Computed values

SiO2 (I41/amd, #141) by PBE0@PBE → calculated band gap 8.60 eV; vs measured: SiO2 (quartz, P3121): band gap = 9.0 eV (approximate)
(001) wolframite-type WZnO4 surface, 5.0 Å film by GGA-PBEsol → calculated band gap 3.77 eV
Nb3Ta (Fm-3m, #225) by LDA → calculated band gap 0.00 eV
(11-20) α-GeTe surface (R3m, #160), 8.3 Å film by HSE06@PBE → calculated band gap 0.88 eV; vs measured: bulk GeTe (distorted rock salt, R3m): band gap = 0.6 eV